{"formula": "Ir", "sg": "C2/m", "experimental value": "Ir (Fm-3m): volume = 14.15 Å³/atom (diffraction)", "xc": "DFT-r2SCAN", "volume [Å³/atom]": 15.5}
{"formula": "orthorhombic MoTbSi", "sg": "Pmmn, No. 59", "xc": "DFT-r2SCAN", "remark": "4f levels left out", "calculated band gap [eV]": 0.00}
{"formula": "cubic potassium metaantimonate (KSbO3)", "sg": "Pm-3m, No. 221", "experimental value": "KSbO3 (R-3): volume = 15.11 Å³/atom (diffraction)", "xc": "DFT-r2SCAN", "volume [Å³/atom]": 12.4}
{"formula": "tetragonal Ga2ZnHf", "sg": "I4/mmm, No. 139", "xc": "DFT-r2SCAN", "magnetic moment [μB/atom]": 0.00}
{"formula": "cubic Pt9Rh3Y4", "sg": "Pm-3m, No. 221", "xc": "DFT-r2SCAN", "volume [Å³/atom]": 17.0}
{"formula": "Na3Sn2GeP3", "sg": "Cm", "xc": "r2SCAN+rVV10", "formation energy [eV/atom]": -0.35}
{"formula": "BeCdSi2As4", "sg": "I-4", "case": "(103) surface", "xc": "DFT-r2SCAN", "remark": "may be polar", "surface energy [J/m2]": 0.81}
{"formula": "triclinic Rb16B8O21 (001) surface", "sg": "P1, No. 1", "xc": "DFT-r2SCAN", "remark": "perhaps lowered by a distortion", "surface energy [J/m2]": 0.47}
{"formula": "tetragonal BiIn8", "sg": "I4/mmm, No. 139", "xc": "r2SCAN+rVV10", "density [g/cm³]": 7.84, "cohesive energy [eV/atom]": 2.61, "states at Fermi level [per eV per atom]": 0.43}
{"formula": "Al15VTe8S16", "sg": "Pc", "xc": "r2SCAN+rVV10", "formation energy [eV/atom]": -1.00}
{"formula": "SrSc2Hf4S12", "sg": "P-31m", "xc": "DD-RSH-CAM with spin-orbit coupling", "calculated band gap [eV]": 2.73}
{"formula": "orthorhombic RuPdO4 (100) surface", "sg": "Cmmm, No. 65", "xc": "DFT-r2SCAN", "surface energy [J/m2]": 0.91}
{"formula": "orthorhombic SnSr2Se5", "sg": "P2_12_12, No. 18", "xc": "r2SCAN+rVV10", "shear modulus [GPa]": 25, "Young's modulus [GPa]": 61}
{"formula": "monoclinic ReMnO5", "sg": "P2_1/c, No. 14", "xc": "DFT-r2SCAN", "volume [Å³/atom]": 11.0}
{"formula": "hexagonal Ni6NbTa", "sg": "P-6m2, No. 187", "xc": "DFT-r2SCAN", "density [g/cm³]": 10.84, "energy above competing phases [meV/atom]": 18, "cohesive energy [eV/atom]": 5.56, "states at Fermi level [per eV per atom]": 0.54}
{"formula": "Cu2Ti5O11", "sg": "P1", "xc": "r2SCAN+U", "bulk modulus [GPa]": 89}
{"formula": "rhombohedral Sn7Co6Ti7", "sg": "R3, No. 146", "xc": "DFT-r2SCAN", "formation energy [eV/atom]": -0.27}
{"formula": "Li2HgIn2S5", "sg": "Cm", "xc": "DFT-r2SCAN", "shear modulus [GPa]": 17, "Young's modulus [GPa]": 44}
{"formula": "orthorhombic aluminium phosphide (AlP)", "sg": "Pbam, No. 55", "experimental value": "AlP (zinc blende, F-43m): band gap = 2.43 eV (298 K)", "xc": "DFT-HSE06", "calculated band gap [eV]": 1.82}
{"formula": "hexagonal CuTi4O2", "sg": "P6_3/mmc, No. 194", "xc": "DFT-r2SCAN", "formation energy [eV/atom]": -1.57}
{"formula": "orthorhombic Nb12Ba4O19", "sg": "Cmmm, No. 65", "xc": "DFT-r2SCAN", "magnetic moment [μB/atom]": 0.00}
{"formula": "Ti2Au3C", "sg": "P-3m1", "xc": "DFT-r2SCAN", "volume [Å³/atom]": 15.2}
{"formula": "orthorhombic NbTaSi (210) surface", "sg": "Pnma, No. 62", "xc": "DFT-r2SCAN", "remark": "on (210), next to Ta", "barrier to splitting adsorbed CH4 in r2SCAN [eV]": 0.38, "barrier to splitting gaseous CH4 in r2SCAN [eV]": 0.20, "transition-state energy for splitting CH4 in r2SCAN [eV]": 0.20}
{"formula": "tetragonal GaInCu2S4", "sg": "I-4, No. 82", "xc": "r2SCAN+rVV10", "formation energy [eV/atom]": -0.67}
{"formula": "orthorhombic VZnF7", "sg": "Imma, No. 74", "xc": "r2SCAN+rVV10", "calculated band gap [eV]": 1.82}
{"formula": "LuCuO2", "sg": "R-3m", "xc": "an estimate of Ce³⁺'s light (r2SCAN+U ΔSCF and a learned potential's force constants)", "estimated Stokes shift of Ce³⁺ [eV]": 0.36, "estimated width of each of Ce³⁺'s two emission bands at 300 K [meV]": 248}
{"formula": "TaNiB2", "sg": "Cmcm", "case": "(150) surface, no spin", "xc": "DFT-PBEsol", "work function [eV]": 4.65}
{"formula": "monoclinic Zr2Cr15Zn47N64", "sg": "Cm, No. 8", "case": "compare: mixture", "xc": "DFT-PBEsol", "volume in PBEsol [Å³ per atom]": 11.31, "formation energy in PBEsol [eV per atom]": -0.256}
{"formula": "cubic SnLa3LiTe3", "sg": "Pm-3m, No. 221", "xc": "r2SCAN+rVV10", "density [g/cm³]": 5.69, "energy above competing phases [meV/atom]": 21, "cohesive energy [eV/atom]": 4.68, "states at Fermi level [per eV per atom]": 0.05}
{"formula": "rhombohedral Hf4Sc3N8 (0001) surface", "sg": "R-3m, No. 166", "xc": "DFT-r2SCAN", "remark": "on (0001), O next to Hf, H to N", "energy of H2O's fragments side by side in r2SCAN [eV]": -1.37}
{"formula": "orthorhombic RuSO4", "sg": "Cmcm, No. 63", "xc": "DFT-r2SCAN", "shear modulus [GPa]": 59, "Young's modulus [GPa]": 149}
{"formula": "monoclinic Ag3Mg2La3LiAs6", "sg": "Cm, No. 8", "xc": "DFT-r2SCAN", "magnetic moment [μB/atom]": 0.00}